Simulation summary

Within GGA-PBEsol, a sheet of Mo2S3Te is found to have an E_vac − E_VBM of 5.31 eV.
Within GGA-PBEsol, a N_C center in Si5C (space group I-4m2) (1 of 5 replaced) is found to have a density of states within about 0.4 eV of the Fermi energy of 0.138 states/eV per atom.
Within PW91, alpha-RbC2N3 (remark: doubtful: it includes the strain energy of another functional's geometry) is found to have an enthalpy of formation of -0.14 eV atom⁻¹.
ZnCd3S2Se2(010) (space group Cm) (6.2 Å thick film) was studied in GGA-PBEsol, where its calculated bandgap equals 1.98 eV.
A 2D sheet of Ge2TeSe (space group Pmc21) (2 ML) was studied in rev-vdW-DF2 (remark: doubtful: the cells may differ in a second way, such as a distortion that only some of them made, so their differences needn't come from the stated change), where its mean nearest-neighbor separation equals 2.653 Å, its separation of the outermost nuclei along the surface normal equals 8.853 Å and its mean layer spacing equals 5.973 Å.
Within r²SCAN, a B_Si center (next to 1 Si and 3 Sn) in SnGe7Si4 (space group P3m1) (1 of 12 replaced) is found to have a calculated ε(lowest unoccupied) − ε(highest occupied) of 0.000 eV.
Within r2SCAN0, H2NiO2 (space group P-3m1) is found to have a calculated largest gap near EF of 5.845 eV, a calculated ε(lowest unoccupied) − ε(highest occupied) of 5.845 eV and a maximum site-projected spin moment of 1.771 Bohr magnetons. Experiment gives it an optical gap of 3.7 eV (approximate, p-type, discharged electrode material, optical absorption) and an ordered moment of 2 μB (beta, brucite type, powder, for Ni, neutron diffraction).
Cl substituting for S (site 2 of 6) in HgZnS2 (space group P3m1) (1 in 18) was studied in GGA-PBE, where its unit-cell edge length a equals 4.020 Å, its unit-cell edge length c equals 20.35 Å, its average bond length at the dopant site (4 nearest neighbors) equals 2.820 Å and its relative variation of the volume per atom equals 1.327 %.
Within GGA-PBEsol, SnSi2S3O3 (space group P1) is found to have a calculated bandgap of 1.89 eV.
A Pd_Mg× center in AuCu3-type Pd3Mg (Pd-rich case, periodic cell with 32 atoms) was studied in GGA-PBE (remark: doubtful: it includes the strain energy of another functional's geometry), where its formation energy E_f equals -0.26 eV.
BiNa2SbO4(100) (space group C2) (5.9 Å thick film) was studied in GGA-PBE, where its CBM depth below vacuum equals 3.26 eV.
LaAlO3 (space group I4/mcm) was studied in SevenNet-0 (machine-learned potential), where its volume equals 11.1 Å³ per atom. In experiments on LaAlO3 (Pm-3m), the volume is 11.08 Å³/atom (diffraction).
Within revPBE, the (001) surface of PdAg2 (space group Immm) (17.3 Å film) is found to have an electron work function of 4.22 eV.
RuWO5 (space group Amm2) was studied in DFT-LDA, where its density of states within about 0.4 eV of the Fermi energy equals 0.263 states/eV per atom.
Within GGA-PBEsol, AlInO3 (space group R3c) is found to have an electron effective mass of 0.27 m₀.
A neutral Pt vacancy in L11 PtCu (space group R-3m) (32-atom cell, Pt-rich) was studied in GGA-PBE, where its formation energy E_f equals 1.80 eV.